{"formula": "Hg2Zn6SeS7", "sg": "Cm", "case": "close pair", "xc": "DD-r²SCANH", "calculated widest gap in the density of states around EF [eV]": 2.297, "calculated electronic gap between occupied and empty levels [eV]": 2.297}
{"formula": "hexagonal SrRhAs", "sg": "P63/mmc", "case": "neutral native Sr interstitial, 24-atom cell, from the pure elements", "xc": "SCAN", "remark": "doubtful: it includes the strain energy of another functional's geometry", "defect formation enthalpy ΔHf [eV]": 3.1}
{"formula": "VMoAs4", "sg": "Cm", "case": "(010) surface, 4.9 Å film", "xc": "DFT-HSE06", "work function Φ [eV]": 4.4}
{"formula": "orthorhombic LaYCu4Si4", "sg": "Cmmm", "xc": "rev-vdW-DF2", "electronic density of states near the Fermi level (within about 0.4 eV) [states/eV per atom]": 0.254}
{"formula": "TiNb", "sg": "P4/nmm", "case": "(001) surface, 12.9 Å film", "xc": "DFT-r2SCAN", "average nearest-neighbor distance ⟨dNN⟩ [Å]": 2.795, "film thickness measured between the outermost atomic centers [Å]": 11.20, "shortest interatomic distance [Å]": 2.769}
{"formula": "triclinic HfNbTa2C4", "sg": "P-1", "xc": "DFT (LDA)", "electronic density of states near the Fermi level (within about 0.4 eV) [states/eV per atom]": 0.310}
{"formula": "(010) monoclinic AgBi2O3F surface", "sg": "P21/m", "case": "7.1 Å film", "xc": "DFT (LDA)", "remark": "doubtful: it includes the strain energy of another functional's geometry", "surface energy σ [J/m^2]": 0.7}
{"formula": "(110) tetragonal Ta4Mn surface", "sg": "I4/m", "case": "15.3 Å film", "xc": "DFT-r2SCAN", "work function Φ [eV]": 4.1}
{"formula": "tetragonal ordered HgS0.4Se0.4Te0.2", "sg": "I-4m2", "xc": "DFT-HSE06", "calculated energy gap [eV]": 0.0}
{"formula": "(100) tetragonal Sc2Mn2CSi2 surface", "sg": "I4/mmm", "case": "5.7 Å film", "xc": "PET-OMat-S (machine-learned potential)", "surface energy σ [J/m^2]": 1.6}
{"formula": "(010) monoclinic gallium sesquisulfide surface", "sg": "Cm", "case": "5.5 Å film", "xc": "DFT-HSE06", "remark": "doubtful: it includes the strain energy of another functional's geometry", "surface energy σ [J/m^2]": 0.4}
{"formula": "(110) monoclinic scandium niobate surface", "sg": "C2/m", "case": "3.7 Å film", "xc": "HISS+SOC", "calculated energy gap [eV]": 6.5, "measured": "bulk ScNbO4 (monoclinic wolframite-type, P2/c): band gap = 4.8 eV (powder, UV-vis diffuse reflectance)"}